Calculations on RhCuAl2 (space group Cmme) with GGA-PBEsol yield a computed bandgap energy of 0.00 eV. With MS-B86bl, we obtain for a (11-20) slab of YIr2O6 (space group P-31m) (10.4 Å thick film) (remark: not the ground state; doubtful: the cells may differ in a second way, such as a distortion that only some of them made, so their differences needn't come from the stated change) a highest spin magnetic moment among all atomic sites of 0.468 μB. Calculations on scandium niobate (ScNbO4) (space group Cmmm) with r²SCAN yield an effective mass of electrons of 0.87 m_e. Calculations on Fe3Ni3Pd2 (space group Cmmm) with LAK yield a net spin moment of 1.51 μ_B/atom. Calculations on a sheet of SnSSe (space group C2/c) (1 layer) with r²SCAN+rVV10 yield a computed bandgap energy of 1.46 eV. Measurements on SnSSe (alloy, P-3m1) find a band gap of 1.59 eV (nanostructure, diffuse reflectance). Calculations on In4BiP3 (space group Imma) with r²SCAN yield a ΔEf of -0.17 eV per atom. With DFT-LDA, we obtain for Cs3Rb2AuBiSb (space group R3m) a ΔEf of -0.55 eV per atom. With GGA-PBEsol, we obtain for europium dicarbide (EuC2) (space group I4/mmm) a unit-cell edge length a of 3.808 Å and a cell parameter along the c axis of 6.411 Å. Calculations on ordered Ta0.5Nb0.5S2 (space group I41md) with GGA-PBEsol yield a density of electronic states g(E) within roughly 0.4 eV on either side of the Fermi level of 0.512 states/eV per atom and a highest Γ-point phonon frequency of the simulation cell of 445.3 cm-1. Calculations on a neutral In vacancy in Ti2InN (space group R3m) (28-atom cell) with r²SCAN+SOC yield a density of electronic states g(E) within roughly 0.4 eV on either side of the Fermi level of 0.600 states/eV per atom. Calculations on SrLaIr2Ga2 (space group P-3m1) with r²SCAN yield a unit-cell edge length a of 4.282 Å and a cell parameter along the c axis of 8.691 Å. Calculations on TiTaCu (space group P4/nmm) with MACE-MPA-0 (machine-learned potential) yield a frequency of the lowest Γ-point optical mode (negative values denote imaginary frequencies) of 91.16 cm-1. Calculations on NbIr3AlSi (space group I4/mmm) with GAM yield a mean atomic volume of 14.0 Å³/atom. Calculations on a neutral vacant antimony site (Va_{Sb}) in Ni9SiSb2 (space group P4/mmm) (48-site supercell) with r²SCAN yield an avg. 1NN radial relaxation around the defect (+ outward, − inward) of -0.061 Å and a displacement d_max of the most displaced host atom of 0.074 Å. With HSE, we obtain for rhombohedral potassium niobate (space group R3m) a computed width of the largest electronic gap close to EF of 3.898 eV and a computed occupied-unoccupied gap of 3.898 eV. Calculations on a (110) film of Zr2MnRh (about 11 Å thick) with EV93 yield a computed bandgap energy of 0.00 eV.